At the r2SCAN level, MoAl7 in P2/m shows a conduction-electron mean free path at 300 K of 5.743 nm. According to PET-OMat-S (machine-learned potential), CdZnMg4As4 in Cm (remark: without LO-TO splitting) has a top zone-centre optical mode of 266 cm⁻¹. At the PBEsol level, W7Cr2V3 in Immm shows a volume per atom of 14 A^3/atom. According to PBEsol, SnThLi2Se4 in P2/m (-2% equibiaxial strain in (001)) has a volume per atom of 23 A^3/atom. At the TASK level, germanium monosulfide in Pmn21 shows a calculated smallest direct gap of 1.333 eV. As measured, GeS (Pnma) has a smallest direct gap of 1.6 eV (single crystal, room-temperature absorption). At the MACE-MPA-0 (machine-learned potential) level, Rb4Se3S in P3m1 shows a volume per atom of 39 A^3/atom. At the r2SCAN+D3(BJ)-ATM level, Cu2InAlSeS3 in P1 shows a volume per atom of 20 A^3/atom. At the PET-OMat-S (machine-learned potential) level, ZnHgCd2S4 in R3m (+3% [1-100] uniaxial strain, lateral dimensions fixed) shows a wavenumber of the lowest-lying optical phonon at the Brillouin zone centre (negative if imaginary) of 27.61 cm⁻¹. At the optB88-vdW level, InZnCaBa in F-43m shows a volume per atom of 32 A^3/atom. At the PBEsol level, BaSrZn2SiGa in P3m1 shows a θD^el of 250.6 K. According to PET-OMAD-S (machine-learned potential), LaPO3 in R3m has a c11 of 57.53 GPa, a c12 of 171.4 GPa, a c13 of 26.32 GPa, a c33 of 43.42 GPa and a c44 of -7.93 GPa. At the r2SCAN level, SnSrP2O8 in C2/m shows an average nearest-neighbor distance at the 6-coordinate Sn site of 2.040 angstrom. At the GFN1-xTB (tight binding) level, monoclinic gallium oxide (-1% equibiaxial strain in (001)) shows a strain energy of 1.726 meV per atom and an average in-plane normal stress (+ tensile, − compressive) of -2.547 GPa. At the LDA level, SnCd2GeBr8 in P-1 (remark: doubtful) shows a directionally averaged hole effective mass (harmonic mean) of 1.153 mₑ. According to MACE-MPA-0 (machine-learned potential), LaNiN in P42/mmc has a VRH shear modulus G of 37.98 GPa, a VRH Young's modulus of 102.2 GPa, a c11 of 219.2 GPa, a c12 of 74.80 GPa, a c13 of 60.94 GPa and a c33 of 171.2 GPa. According to r2SCAN, CuCaTeF in P4/nmm has a formation energy of -2.1 eV per atom.